{"compound": "rutile germanium oxide", "space_group": "P42/mnm", "system": "TiO2 (rutile) type input geometry", "method": "PBEsol", "GH [GPa]": 131.1, "Hill-averaged Young's modulus [GPa]": 330.3, "elastic stiffness c11 [GPa]": 289.5, "elastic stiffness c12 [GPa]": 172.3, "elastic stiffness c13 [GPa]": 167.6, "expt.": "shear modulus = 150.8 GPa (rutile structure, 298 K, isotropic average), Young's modulus = 378 GPa (tetragonal, isotropic average), C11 = 337.2 GPa (rutile structure, 298 K), C12 = 188.2 GPa (rutile structure, 298 K), C13 = 187.4 GPa (rutile structure, 298 K)"}
{"compound": "Pt7Li", "space_group": "Fm-3m", "system": "on the lattice of Pt7Cu", "method": "PBEsol", "resistivity ρ at 300 K [micro-ohm cm]": 10}
{"compound": "AuCu3-type ScGa3", "method": "PBEsol", "remark": "doubtful", "average electron speed at the Fermi level [10⁵ m/s]": 6.877}
{"compound": "AgAl", "space_group": "P213", "system": "on the lattice of PdAl", "method": "LDA (VWN)", "density of states N(E) averaged over approximately EF ± 0.2 eV [states/eV per atom]": 0.240}
{"compound": "wurtzite aluminium nitride", "space_group": "P63mc", "system": "(0001) biaxial strain, ε = -1%", "method": "PBEsol", "K0 [GPa]": 213, "expt.": "unstrained AlN (wurtzite, P63mc): bulk modulus = 210.4 GPa (derived from measured elastic constants)"}
{"compound": "CdZnS2", "space_group": "P3m1", "method": "PBEsol", "GH [GPa]": 23.39, "Hill-averaged Young's modulus [GPa]": 62.90, "elastic stiffness c11 [GPa]": 95.78, "elastic stiffness c12 [GPa]": 51.85, "elastic stiffness c13 [GPa]": 46.93}
{"compound": "BaPbW2O8", "space_group": "I-4", "method": "LDA", "K0 [GPa]": 78}
{"compound": "Zr2VCN2", "space_group": "I4mm", "method": "PBE", "remark": "doubtful", "density of states N(E) averaged over approximately EF ± 0.2 eV [states/eV per atom]": 0.560}
{"compound": "NbRuRhAl", "space_group": "P4mm", "method": "PBEsol", "elastic stiffness c13 [GPa]": 193.6, "elastic stiffness c33 [GPa]": 307.6, "elastic stiffness c44 [GPa]": 111.7, "Poisson's ratio (Voigt–Reuss–Hill average)": 0.321, "vL (polycrystal) [km/s]": 6.139, "transverse elastic wave velocity in the polycrystal [km/s]": 3.154}
{"compound": "bcc elemental rubidium", "system": "(001) biaxial strain, ε = -0.8%", "method": "LDA", "density of states N(E) averaged over approximately EF ± 0.2 eV [states/eV per atom]": 0.892, "average electron speed at the Fermi level [10⁵ m/s]": 7.046}
{"compound": "zinc-blende BP", "space_group": "F-43m", "system": "-1% uniaxial strain along [111]", "method": "PBEsol", "volume [Å^3/atom]": 11, "expt.": "unstrained BP (F-43m): volume = 11.68 Å³/atom (diffraction)"}
{"compound": "sodium nitrite", "space_group": "Imm2", "system": "(010) biaxial strain, ε = -1%", "method": "HSE06@PBE", "calculated lowest direct bandgap [eV]": 4.518, "expt.": "unstrained NaNO2 (Imm2): optical gap = 3.14 eV (293.15 K, optical absorption edge)"}